First-principles data

1. trigonal BaCu₂SnS₄ (barium copper tin sulfide) [P3₁21]: r2SCAN total magnetic moment per atom 0.0 μ_B/atom
2. Hf2TiO6 [P21/c]: DD-r2SCANH with spin-orbit coupling calculated energy band gap 5.2 eV
3. fcc elemental lithium: r2SCAN total magnetic moment per atom 0.0 μ_B/atom
4. AgO2 [Pa-3]: PBE calculated density 5.95 g/cm³, ΔE vs. competing phases 118 meV per atom, E_coh 2.87 eV atom⁻¹, DOS at the Fermi level 0.54 per eV per atom
5. tetragonal AgMo₂O₆ [P4/mmm]: r2SCAN calculated density 5.81 g/cm³, ΔE vs. competing phases 80 meV per atom, E_coh 5.22 eV atom⁻¹, DOS at the Fermi level 0.17 per eV per atom
6. orthorhombic NaEuTi₂O₆ [Pmc2₁]: r2SCAN V/N 11 Å³/atom
7. trigonal VBO₄ [P-3m1]: a learned potential, which relaxed it where DFT didn't MLIP-optimized volume 14.21 Å³/atom, MLIP formation energy of the MLIP-relaxed structure -2.386 eV atom⁻¹, ΔE_hull from MLFF-only structural relaxation 91 meV per atom
8. trigonal Ni₂ZnGeSi [P3m1]: r2SCAN K0 151 GPa
9. hexagonal Ho₆RhAu₂ [P-62m]: r2SCAN calculated density 10.95 g/cm³, DOS at the Fermi level 0.928 per eV per atom
10. TiNiAl2 [Cmcm]: r2SCAN total magnetic moment per atom 0.0 μ_B/atom
11. monoclinic Rh₉Sb₁₀ [C2/m]: PBE ΔHf -0.4 eV atom⁻¹
12. CsMn2NS [I4mm]: r2SCAN+rVV10 ΔHf -0.8 eV atom⁻¹
13. rhombohedral CsMnVO₄ [R-3m]: r2SCAN+U largest local moment 3.92 μ_B, magnetization 0.00 T, energy gain of the FM state over the most stable alternative spin configuration -24 meV per magnetic atom
14. monoclinic KNaV₂O₆ [C2/c]: r2SCAN+rVV10 calculated density 2.98 g/cm³, ΔE vs. competing phases -12 meV per atom, E_coh 5.46 eV atom⁻¹
15. tetragonal RbMgP [P4/nmm]: r2SCAN total magnetic moment per atom 0.0 μ_B/atom
16. monoclinic Ca₂Au₂In [C2/c]: r2SCAN ΔHf -0.8 eV atom⁻¹
17. cubic YbBe₂ [Fd-3m]: r2SCAN calculated density 7.26 g/cm³, ΔE vs. competing phases 225 meV per atom, E_coh 3.10 eV atom⁻¹, DOS at the Fermi level 0.86 per eV per atom
18. LuU3N4 [I4/mmm]: the learned potential PET-OMATPES, at its own relaxed structure and not DFT's MLIP-relaxed volume 14.29 Å³/atom, ML-potential energy of formation for structures optimised with the same potential -1.657 eV atom⁻¹, machine-learned force field energy above the hull of competing phases at MLFF-optimised geometries 43 meV per atom
19. rhombohedral MgHf₄OsRh₄ [R-3m]: PBE total magnetic moment per atom 0.0 μ_B/atom
20. monoclinic MnCrO₄ (manganese(II) chromate) [Pc]: r2SCAN+U V/N 10 Å³/atom [lab value: MnCrO4 (Cmcm): volume = 12.84 Å³/atom (298 K, diffraction)]
21. Heusler Cu₂TiAl: r2SCAN ΔHf -0.3 eV atom⁻¹
22. Cs2LiInF6 [R-3m]: HSE06 calculated minimum direct band gap 7.71 eV
23. tetragonal BiPaO₄ [I4₁/amd]: r2SCAN+rVV10 K0 201 GPa
24. orthorhombic NbRe₂B [Pnma]: r2SCAN total magnetic moment per atom 0.0 μ_B/atom